crystal, space group, case, observed, method, remark, result
beta-MoGe2, I4/mmm, +2.4% shear strain between [100] and [001], -, r²SCAN, -, N(E) within ~0.2 eV of EF 0.162 states/eV per atom; Fermi velocity averaged over the Fermi surface 4.196 10⁵ m/s; strain-induced change in total energy 4.341 meV per atom; shear component of the stress tensor 3.851 GPa
pyrochroite H2MnO2, "P-3m1, No. 164", -, "ordered moment = 4.9 μB (trigonal, for Mn, 4.2 K)", rev-vdW-DF2, not the ground state, elastic stiffness coefficient c44 23.62 GPa; largest atomic spin magnetic moment 4.501 μ_B; Hill-averaged Poisson ratio 0.255
tetragonal K2SnCl6, -, -, "K2SnCl6 (Fm-3m): formation enthalpy = -1518 kJ/mol, or -1.748 eV/atom (single crystal, 298 K)", PBE, -, formation enthalpy -1.49 eV atom⁻¹
Mg3Zn5O8, Pm, -, -, PBE, -, calculated band gap 1.61 eV
CaSnO2, "R3m, No. 160", -, -, PBE0@PBE, -, calculated band gap 3.28 eV
ordered Ba0.5Ca0.5HfO3, "P4/mmm, No. 123", -, -, r²SCAN, -, G_VRH 96.59 GPa; VRH-averaged elastic modulus E 244.3 GPa; elastic stiffness coefficient c11 353.8 GPa; elastic stiffness coefficient c12 87.00 GPa; elastic stiffness coefficient c13 79.26 GPa
ordered Ta0.4Nb0.6As, "C2/m, No. 12", at a pressure of 12 GPa, -, r²SCAN, "doubtful: the cells may differ in a second way, such as a distortion that only some of them made, so their differences needn't come from the stated change", ρ 10.17 g/cm^3; mean nearest-neighbour (NN) spacing 2.583 Å; minimum first-shell coordination distance d_min of Ta 2.550 Å; maximum distance from Ta to its first-shell neighbors 3.202 Å; volume change -11.93 %
ordered Sn0.5Ge1.5SiN4, "Pm, No. 6", -, -, r²SCAN, -, minimum first-shell coordination distance d_min of Sn 1.949 Å; maximum distance from Sn to its first-shell neighbors 2.009 Å
InS, P63/mmc, started as wurtzite, "InS (Pnnm): formation enthalpy = -33 kcal/mol, or -0.716 eV/atom (298 K)", r2SCAN+D3(BJ), doubtful: it includes the strain energy of another functional's geometry, formation enthalpy -0.47 eV atom⁻¹
In5GaSb6, "Cm, No. 8", -, -, PET-MAD-S 1.6 (machine-learned potential), -, G_VRH 21.86 GPa; VRH-averaged elastic modulus E 56.18 GPa
ordered InTe0.125S0.375Se0.5, "P3m1, No. 156", -, -, SevenNet-0+D3(BJ) (machine-learned potential), without LO-TO splitting, top zone-centre optical mode 273 cm-1
Si2GeN4, "P21/m, No. 11", under biaxial strain of +2.4% in the (100) plane, -, GFN1-xTB (tight binding), -, atomic volume 12.2 Å³ per atom
K6Mn2O7, "P21/c, No. 14", -, -, PBE+U, -, unit-cell parameter a 6.617 Å; b-axis lattice constant 9.196 Å; lattice constant c 11.14 Å; conventional-cell β 122.4 deg
antiperovskite Ni2Fe2N, "P4/mmm, No. 123", -, -, LDA, -, net magnetic moment μ 1.08 μ_B/atom
TaSi2, "I4/mmm, No. 139", using the WSi2 cell parameters, -, PBE, -, N(E) within ~0.2 eV of EF 0.267 states/eV per atom; Fermi velocity averaged over the Fermi surface 7.857 10⁵ m/s
Zn3SSe2, "P3m1, No. 156", -, -, PBEsol, without LO-TO splitting, top zone-centre optical mode 308 cm-1
La2Lu2N3F3, "Pm, No. 6", -, -, r²SCAN, -, average distance from the Lu site to its first coordination shell 2.405 Å
MnCo3, "Pm-3m, No. 221", -, "Co0.75Mn0.25 (alloy, Fm-3m): saturation moment per atom = 0.5 μB (magnetisation)", LDA, -, net magnetic moment μ 0.00 μ_B/atom
Fe2CoNi5, "P4/mmm, No. 123", -, -, PBEsol, -, atomic volume 10.6 Å³ per atom
W6C5, "C2/m, No. 12", -, -, PET-OMat-S (machine-learned potential), -, G_VRH 172.9 GPa; VRH-averaged elastic modulus E 445.2 GPa; Hill-averaged Poisson ratio 0.287; longitudinal wave speed cL in a polycrystal 6.036 km s⁻¹; isotropic aggregate VS 3.298 km s⁻¹; Debye temperature ΘD from the average sound velocity 491.7 K
KHF2, "I4/mcm, No. 140", -, volume = 13.68 Å³/atom (diffraction), PET-OMat-S+D3(BJ) (machine-learned potential), -, atomic volume 13.6 Å³ per atom
MoSSe, "P-6m2, No. 187", "P-6m2 ordered phase, 5% dissimilar pairs", -, PET-OMAD-S+D3(BJ) (machine-learned potential), -, formation enthalpy -0.88 eV atom⁻¹
ordered GeS0.5Se0.5, "P21/m, No. 11", -, -, WC, doubtful: it includes the strain energy of another functional's geometry, energy relative to the ordered Pmn21 structure -0.525 meV per atom
WGe2, "I4/mmm, No. 139", at a pressure of 1.5 GPa, -, PBE, -, atomic volume 15.4 Å³ per atom